Calculated properties

B2 YRh in #221 by PBEsol => lattice parameter a 3.383 angstrom; vs observed: a = 3.41 Å (CsCl type, 298 K)
CaZn2 in #74 by r2SCAN => lattice parameter a 4.530 angstrom, lattice constant b 7.321 angstrom, unit cell dimension c 7.451 angstrom; vs observed: a = 4.591, b = 7.337, c = 7.667 Å (on the paper's own axes)
BaGa4Se7 in Pc by r2SCAN => lattice parameter a 7.688 angstrom, lattice constant b 6.584 angstrom, unit cell dimension c 14.867 angstrom, beta 120.92 deg; vs observed: a = 7.625, b = 6.511, c = 14.702 Å (X-ray diffraction, on the paper's own axes)
D0a NbNi3 by HSEsol => lattice parameter a 4.182 angstrom, lattice constant b 4.983 angstrom, unit cell dimension c 4.462 angstrom; vs observed: a = 4.25, b = 5.11, c = 4.54 Å (diffraction, on the paper's own axes)
orthorhombic Sb2S3 by r²SCAN+D3 => lattice parameter a 11.465 angstrom, lattice constant b 3.837 angstrom, unit cell dimension c 11.204 angstrom; vs observed: a = 11.284, b = 3.822, c = 11.203 Å (diffraction, on the paper's own axes)
HfAu3 in #59 by HSEsol => lattice parameter a 4.802 angstrom, lattice constant b 5.973 angstrom, unit cell dimension c 4.877 angstrom
BiSbTeSe2 in #160 by HSE06+D3 => lattice parameter a 4.112 angstrom, unit cell dimension c 28.516 angstrom; vs observed: a = 4.16, c = 29.41 Å (powder XRD of crushed crystals)
RbTbSe2 in R-3m by HSE06 => lattice parameter a 4.240 angstrom, unit cell dimension c 23.852 angstrom; vs observed: a = 4.22, c = 23.631 Å (153 K, X-ray diffraction)
NaH3Se2O6 in P21/c by revPBE+D3 => lattice parameter a 5.801 angstrom, lattice constant b 4.788 angstrom, unit cell dimension c 11.693 angstrom, beta 118.37 deg
Heusler Pd2ZrAl in #225 by r²SCAN-L => lattice parameter a 6.445 angstrom; vs observed: a = 6.39 Å (L2_1, polycrystal, powder XRD Rietveld)
CdI2-type CoBr2 by vdW-DF3-opt2 => lattice parameter a 3.679 angstrom, unit cell dimension c 5.947 angstrom; vs observed: a = 3.69 Å
α-V2C by revTPSS => lattice parameter a 4.518 angstrom, lattice constant b 5.708 angstrom, unit cell dimension c 4.992 angstrom; vs observed: a = 4.57, b = 5.742, c = 5.026 Å (diffraction, on the paper's own axes)
pyrochlore KOs2O6 by B3LYP => lattice parameter a 10.159 angstrom; vs observed: a = 10.107 Å
Sr2SnSe5 in #18 by r²SCAN0 => lattice parameter a 12.099 angstrom, lattice constant b 16.708 angstrom, unit cell dimension c 8.717 angstrom; vs observed: a = 12.057, b = 16.583, c = 8.639 Å (293 K, diffraction, on the paper's own axes)
monoclinic MoO2 by revPBE+D3 => lattice parameter a 5.539 angstrom, lattice constant b 4.881 angstrom, unit cell dimension c 5.634 angstrom, beta 120.10 deg; vs observed: a = 5.61, b = 4.85, c = 5.62 Å (monoclinic MoO2, powder, P21/c setting, XRD Rietveld refinement, on the paper's own axes)
Tb4GaSbS9 in #41 by LAK => lattice parameter a 13.681 angstrom, lattice constant b 14.107 angstrom, unit cell dimension c 14.341 angstrom; vs observed: a = 13.53, b = 13.85, c = 14.05 Å (293 K, diffraction, on the paper's own axes)